Calculated properties

Formula; Space group; System; Method; Result; expt.
CaGaSnH; P3m1; -; PBEsol; "mass density 4.863 g/cm³; average nearest-neighbor distance ⟨dNN⟩ 2.142 angstrom; lattice parameter along the a axis 4.330 angstrom; c 4.828 angstrom; mean Sn-site bond distance (CN = 3) 2.631 angstrom"; a = 4.385, c = 4.968 Å (diffraction)
tetragonal AgAl4; I4/mmm, #139; -; PBEsol; "mass density 4.426 g/cm³; average nearest-neighbor distance ⟨dNN⟩ 2.815 angstrom; lattice parameter along the a axis 2.884 angstrom; c 19.48 angstrom; mean Ag-site bond distance (CN = 12) 2.835 angstrom"; -
LaRh2B2C; I4/mmm; -; PBEsol; "mass density 8.254 g/cm³; average nearest-neighbor distance ⟨dNN⟩ 1.938 angstrom; lattice parameter along the a axis 3.850 angstrom; c 10.27 angstrom; mean Rh-site bond distance (CN = 4) 2.200 angstrom"; a = 3.896, c = 10.247 Å (polycrystal, powder X-ray diffraction)
AuCu3-type In3Y; Pm-3m, #221; -; PBEsol; "mass density 7.558 g/cm³; average nearest-neighbor distance ⟨dNN⟩ 3.229 angstrom; lattice parameter along the a axis 4.566 angstrom; mean Y-site bond distance (CN = 12) 3.229 angstrom"; a = 4.6 Å (diffraction)
cubic SeSr4Te3; Pm-3m, #221; -; PBEsol; "mass density 4.857 g/cm³; average nearest-neighbor distance ⟨dNN⟩ 3.262 angstrom; lattice parameter along the a axis 6.524 angstrom; average distance between Se and its 6 nearest neighbours 3.262 angstrom; average distance between Te and its 6 nearest neighbours 3.262 angstrom"; -
ZrPt2Si2; I4/mmm; -; PBEsol; "mass density 11.30 g/cm³; average nearest-neighbor distance ⟨dNN⟩ 2.472 angstrom; lattice parameter along the a axis 3.937 angstrom; c 10.19 angstrom; mean Pt-site bond distance (CN = 4) 2.428 angstrom"; -
bct indium; -; P = 1 GPa; PBEsol; "mass density 7.607 g/cm³; relative change in volume ΔV/V0 -1.969 %"; In (face-centred tetragonal, I4/mmm) at ambient pressure: density 7.3 g/cm³ (293.2 K)
trigonal C3Hf2Ta; P-3m1, #164; -; PBEsol; "mass density 13.53 g/cm³; average nearest-neighbor distance ⟨dNN⟩ 2.260 angstrom; lattice parameter along the a axis 3.213 angstrom; c 7.881 angstrom; mean Ta-site bond distance (CN = 6) 2.239 angstrom"; -
Ta2WN3; P-6m2; -; r2SCAN; "mass density 15.39 g/cm³; average nearest-neighbor distance ⟨dNN⟩ 2.207 angstrom; lattice parameter along the a axis 2.917 angstrom; c 8.609 angstrom; mean W-site bond distance (CN = 6) 2.193 angstrom"; -
tetragonal TaW2; I4/mmm, #139; -; PBEsol; "mass density 18.68 g/cm³; average nearest-neighbor distance ⟨dNN⟩ 2.744 angstrom; lattice parameter along the a axis 3.186 angstrom; c 9.608 angstrom; mean Ta-site bond distance (CN = 8) 2.784 angstrom"; -
cubic In2LiPd; Fm-3m, #225; -; PBEsol; "mass density 8.245 g/cm³; average nearest-neighbor distance ⟨dNN⟩ 2.820 angstrom; lattice parameter along the a axis 6.513 angstrom; mean In-site bond distance (CN = 8) 2.820 angstrom"; -
cubic Ta3V; Fm-3m, #225; -; PBEsol; "mass density 14.86 g/cm³; average nearest-neighbor distance ⟨dNN⟩ 2.783 angstrom; lattice parameter along the a axis 6.426 angstrom; average distance between V and its 8 nearest neighbours 2.783 angstrom; average distance between Ta and its 8 nearest neighbours 2.783 angstrom"; -
tetragonal K4Mg4PSb3; I4mm, #107; -; PBEsol; "mass density 3.019 g/cm³; average nearest-neighbor distance ⟨dNN⟩ 3.006 angstrom; lattice parameter along the a axis 6.647 angstrom; c 16.18 angstrom; average distance between Sb and its 4 nearest neighbours 2.907 angstrom; average distance between P and its 4 nearest neighbours 2.646 angstrom"; -
rhombohedral CaN2Sn; R-3m, #166; -; r2SCAN; "mass density 4.005 g/cm³; average nearest-neighbor distance ⟨dNN⟩ 2.045 angstrom; lattice parameter along the a axis 3.808 angstrom; c 18.50 angstrom; mean Sn-site bond distance (CN = 2) 1.893 angstrom"; -
tetragonal Cu2NiPt; I4/mmm, #139; -; PBEsol; "mass density 13.08 g/cm³; average nearest-neighbor distance ⟨dNN⟩ 2.568 angstrom; lattice parameter along the a axis 3.632 angstrom; c 7.330 angstrom; mean Pt-site bond distance (CN = 12) 2.576 angstrom"; -
α-quartz SiO2; P3221; -; PBEsol; "mass density 2.578 g/cm³; average nearest-neighbor distance ⟨dNN⟩ 1.621 angstrom; lattice parameter along the a axis 4.958 angstrom; c 5.453 angstrom; mean Si-site bond distance (CN = 4) 1.623 angstrom"; density 2.648 g/cm³ (quartz, single crystal, 298 K), a = 4.91, c = 5.371 Å (α-quartz, polycrystal, natural mineral in ore, XRD Rietveld refinement)
tetragonal Al2N; I41/amd, #141; -; PBEsol; "mass density 3.293 g/cm³; average nearest-neighbor distance ⟨dNN⟩ 1.959 angstrom; lattice parameter along the a axis 4.245 angstrom; c 7.607 angstrom; mean Al-site bond distance (CN = 3) 2.069 angstrom"; -
cubic GeLi2Zn; F-43m, #216; -; PBEsol; "mass density 4.501 g/cm³; average nearest-neighbor distance ⟨dNN⟩ 2.630 angstrom; lattice parameter along the a axis 6.074 angstrom; mean Zn-site bond distance (CN = 8) 2.630 angstrom"; "a = 6.14 Å; GeLi2Zn (low-temperature β, Li2ZnSi type, P-3m1): density 3.77 g/cm³ (X-ray density, X-ray diffraction)"
WGeTi; I4mm; -; PBEsol; "mass density 11.10 g/cm³; average nearest-neighbor distance ⟨dNN⟩ 2.706 angstrom; lattice parameter along the a axis 3.296 angstrom; c 8.383 angstrom; mean Ti-site bond distance (CN = 10) 2.736 angstrom"; -
cubic beryllium molybdate (BeMoO4); F-43m, #216; -; PBEsol; "mass density 2.370 g/cm³; average nearest-neighbor distance ⟨dNN⟩ 1.640 angstrom; lattice parameter along the a axis 7.794 angstrom; mean Mo-site bond distance (CN = 4) 1.759 angstrom"; -
SnCu2Sb; P-6m2; -; PBEsol; "mass density 8.199 g/cm³; average nearest-neighbor distance ⟨dNN⟩ 2.597 angstrom; lattice parameter along the a axis 4.145 angstrom; c 5.004 angstrom; mean Sn-site bond distance (CN = 6) 2.702 angstrom"; -
rock-salt hafnium monoboride; Fm-3m, #225; -; PBEsol; "mass density 11.46 g/cm³; average nearest-neighbor distance ⟨dNN⟩ 2.394 angstrom; lattice parameter along the a axis 4.787 angstrom; mean B-site bond distance (CN = 6) 2.394 angstrom"; density 12.8 g/cm³ (cubic), a = 4.62 Å (NaCl type (B1), phase has wide homogeneity range, X-ray diffraction)
zinc-blende aluminum phosphide; -; +1% uniaxial deformation along [001]; PBEsol; "mass density 2.343 g/cm³; average nearest-neighbor distance ⟨dNN⟩ 2.372 angstrom; distance from aluminum to the closest atom in its first coordination shell 2.372 angstrom; d_max from Al to its first coordination shell 2.372 angstrom; strain averaged over the two transverse directions -0.337 %"; unstrained AlP (zincblende, F-43m): density 2.401 g/cm³
cubic cesium hexachloroplumbate(IV) (Cs2PbCl6); Fm-3m, #225; under biaxial strain of +2.4% in the (001) plane; PBEsol; "mass density 3.934 g/cm³; average nearest-neighbor distance ⟨dNN⟩ 2.794 angstrom; distance from cesium to the closest atom in its first coordination shell 3.687 angstrom; d_max from Cs to its first coordination shell 3.772 angstrom; relative change in the (001) interplanar spacing -2.391 %"; -